ZrSe3 (Cmcm) by rev-vdW-DF2 → atomic volume 24 Å³ per atom [experiment: ZrSe3 (P21/m): volume = 23.89 Å³/atom (diffraction)]
KO2I (C2/c) by PBEsol → atomic volume 21 Å³ per atom
Cu3Au-type NbIr3 by optB88-vdW → atomic volume 15 Å³ per atom [experiment: volume = 14.72 Å³/atom (diffraction)]
SrCd2H6 (C2/m) by PBEsol → atomic volume 16 Å³ per atom
cobalt monoboride (Pnma), biaxially strained by +1.5% in the (100) plane by PBEsol → atomic volume 8 Å³ per atom [experiment: unstrained CoB (Pnma): volume = 7.86 Å³/atom (diffraction)]
RbTe (Pbam), +1.6% uniaxial strain along [100] by PBEsol → atomic volume 38 Å³ per atom
MoCu2Al (P4/mmm) by r2SCAN → atomic volume 13 Å³ per atom
TiMn4Mo (F-43m) by PET-OMat-S (machine-learned potential) → atomic volume 12 Å³ per atom
Hf2InO (P63/mmc) by mBEEF → atomic volume 16 Å³ per atom
NiAgPd2In2 (P3m1), +1% biaxial strain in the (11-20) plane by HISS → atomic volume 16 Å³ per atom
Ga2AlP3 (Cm) by PET-OMat-S+D3(BJ) (machine-learned potential) → atomic volume 20 Å³ per atom
Al5B2P2As5 (R3m), biaxially strained by +2% in the (0001) plane by PBEsol → atomic volume 20 Å³ per atom
VWMoMn (P-43m) by r2SCAN → atomic volume 14 Å³ per atom
Sr3Al2Ge2 (Immm), biaxially strained by -2.25% in the (100) plane by r2SCAN → atomic volume 27 Å³ per atom
Sr3Zn2Sn2 (Immm), +1.5% biaxial strain in the (001) plane by PBEsol → atomic volume 31 Å³ per atom
HfSc2Zn3 (P4/mmm) by LDA → atomic volume 17 Å³ per atom
TiIr (Pmma) by r2SCAN → atomic volume 15 Å³ per atom [experiment: TiIr (P4/mmm): volume = 14.74 Å³/atom (diffraction)]
Pt2Pd3Si4 (P3m1), at 5 GPa by BEEF-vdW → atomic volume 16 Å³ per atom
Ta5Cr4 (I4/mmm), biaxially strained by -3% in the (110) plane by r2SCAN → atomic volume 15 Å³ per atom
MgZnO2 (Cm), biaxially strained by +1.6% in the (001) plane by r2SCAN → atomic volume 12 Å³ per atom
MgGeTeO6 (P312) by r2SCAN → atomic volume 11 Å³ per atom
PtCu2Al3 (P4/mmm) by EAM (force field) (remark: doubtful: it relaxed to a cell whose proportions differ from the given one's by over 8%) → atomic volume 15 Å³ per atom
Ag10AlCd (C2/m), biaxially strained by -2.25% in the (010) plane by r2SCAN → atomic volume 17 Å³ per atom
InBiSe2 (R3m), R3m order with 55% unlike pairs by PBEsol → atomic volume 28 Å³ per atom